DFT results

(110) Nowotny–Juza lithium zinc phosphide surface, 6.1 Å thin film by GGA-PBE => average nearest-neighbour interatomic distance 2.436 angstrom, distance between the top and bottom atomic planes of the slab 4.449 angstrom, shortest nearest-neighbor distance 2.367 angstrom
(010) Ti9Se2 surface [Pbam, orthorhombic], 7.7 Å thin film by DFT-LDA => work function Φ 3.62 eV
(010) TiPtCuAl3 surface [Amm2, orthorhombic], 3.7 Å thin film by GGA-PBE => work function Φ 3.87 eV
WMo3 [R-3m] by GGA-PBE => electronic density of states near the Fermi level (within about 0.2 eV) 0.571 states/eV per atom, mean magnitude of the group velocity on the Fermi surface 7.644 10⁵ m/s
CdHgSe2 [P3m1] by GGA-PBEsol => atomic volume 28.6 Å³/atom
SnSSe [P3m1, trigonal] by PBE+D3(BJ) => hole effective mass mh* harmonically averaged over directions 0.743 m_e
(11-20) P2-sodium cobalt oxide surface [P63/mmc, hexagonal], 7.3 Å thin film by vdW-DF-cx (remark: doubtful: it includes the strain energy of another functional's geometry) => γ_surf 1.85 J m⁻²
Si3CGe2 [P3m1, trigonal], Ga(Si) (next to 3 C and 1 Ge), +2.25% biaxial strain in the (0001) plane (indexed on the ordered cell), 16.7% Ga doping by GGA-PBEsol => lattice parameter along the a axis 3.724 angstrom, c-axis lattice parameter 9.205 angstrom, average of the 4 shortest interatomic distances from the doping site 2.287 angstrom, lattice volume change on a per-atom basis 1.897 %
Ga2NP [P3m1, trigonal] by PW91 => electronic density of states near the Fermi level (within about 0.2 eV) 0.077 states/eV per atom
MgSnI4Br2, sheet by HSE => electron affinity χ 5.22 eV
(11-20) GaAlN2 surface [R3m, rhombohedral], 6.3 Å thin film by PBE+D4 => valence band maximum below the vacuum level 5.75 eV
(110) cubic indium mononitride surface, 7.1 Å thin film by r2SCAN+D3(BJ) => electron affinity χ 4.65 eV [experiment: InN (P63mc): electron affinity 5.8 eV (approximate value)]
TaMoS2Se2 [P3m1], neutral Ta vacancy, 24-atom cell, from the pure elements by GGA-PBE (remark: doubtful: it includes the strain energy of another functional's geometry) => formation enthalpy 4.09 eV
RbBa3 [P63/mmc, hexagonal] by DFT-LDA => calculated VBM–CBM gap 0.00 eV
Fe2O3 [R-3c], (0001) surface, 6.6 Å film by GGA-PBEsol => γ_surf 1.45 J m⁻² [experiment: Fe2O3 (haematite, R-3c): mean surface energy 1.357 J/m² (surface free energy in vacuo)]
BiAsS2I2 [Pmc21, orthorhombic] by PET-OMat-S+D3(BJ) (machine-learned potential) => formation energy -0.48 eV/atom
(11-20) CdZnO2 surface [R3m, rhombohedral], 10.0 Å thin film by PBE+D3 (remark: doubtful: it includes the strain energy of another functional's geometry) => γ_surf 0.91 J m⁻²
CsPbBrCl2 perovskite [P4/mmm, tetragonal] by GGA-PBE => B0 21 GPa
Nb (columbium) [Im-3m, cubic], (110) surface, 4.6 Å thin film by MACE-MPA-0 (machine-learned potential) => γ_surf 2.01 J m⁻² [experiment: Nb (Im-3m): mean surface energy 2.21 J/m² (at melting point, in vacuum, zero creep)]
Bi2GaSbTe6 [Cm, monoclinic] by GGA-PBEsol (remark: doubtful: the cell and its end members may not have kept one structure) => enthalpy of mixing ΔH_mix from the C2/m end members BiSbTe3 and BiGaTe3 7.929 meV/atom
SnGeSi6O16 [C2, monoclinic] by rigid-ion Morse (force field) => arithmetic mean of the Voigt and Reuss shear moduli 26.45 GPa, VRH-averaged elastic modulus E 38.41 GPa, largest normal-mode wavenumber at the simulation cell's Brillouin-zone center 1069 1/cm, enthalpy of mixing ΔH_mix from the C2 end members GeSi3O8 and SnSi3O8 2.069 meV/atom, ν_VRH -0.274, aggregate compressional wave velocity VP 3.893 km/s
Ge2Si3 [Cm], neutral Si vacancy (next to 1 Ge and 3 Si), 30-atom cell, Si-rich by DFT-LDA (remark: doubtful: it includes the strain energy of another functional's geometry) => formation enthalpy 3.03 eV
YNbO4 (yttrium orthoniobate) [P2/c, monoclinic], (001) surface, 8.0 Å thin film by HSE06@PBE => calculated Eg (direct) 5.605 eV [experiment: bulk YNbO4 (monoclinic fergusonite, C2/c): band gap 4.55 eV (powder, UV-vis diffuse reflectance)]
PtGe2 (platinum digermanide) [Pnnm, orthorhombic], Bi(Ge), 1-in-16 replacement by SevenNet-0 (machine-learned potential) => ΔE_sub 0.30 eV
GeSiO4 [C2221], (110) surface, 15.0 Å film by DFT-LDA => valence band maximum below the vacuum level 8.60 eV
SnSeO4 [Pnma, orthorhombic], Fe(Sn), 1-in-4 replacement by HSEsol (remark: doubtful) => calculated widest DOS gap near the Fermi level EF 2.814 eV
beta-zirconium monosilicide, neutral N(i), zirconium-rich, 24 atoms/cell by SevenNet-l3i5 (machine-learned potential) => formation enthalpy -0.26 eV
(010) orthorhombic zinc silicon nitride surface, 9.4 Å thin film by HSE06@PBE => calculated VBM–CBM gap 3.96 eV
inverse spinel magnesium gallium oxide [Imma, orthorhombic], neutral Va(O) (next to 3 Ga and 1 Mg), supercell size: 28 atoms, reference: pure elements by r²SCAN => formation enthalpy 5.41 eV
(111) Cs2GeI6 surface [Fm-3m, cubic], 13.1 Å thin film by r²SCAN (remark: doubtful: it includes the strain energy of another functional's geometry) => γ_surf 0.07 J m⁻²
rhombohedral BiAlO3 [R3c], neutral Al on the Bi site, 40-atom cell, from the pure elements by DFT-LDA (remark: doubtful: it includes the strain energy of another functional's geometry) => formation enthalpy -1.96 eV
Au, (111) film, about 12 Å thick, with Ag for the outermost Au by vdW-DF-cx (remark: doubtful) => work function Φ 4.74 eV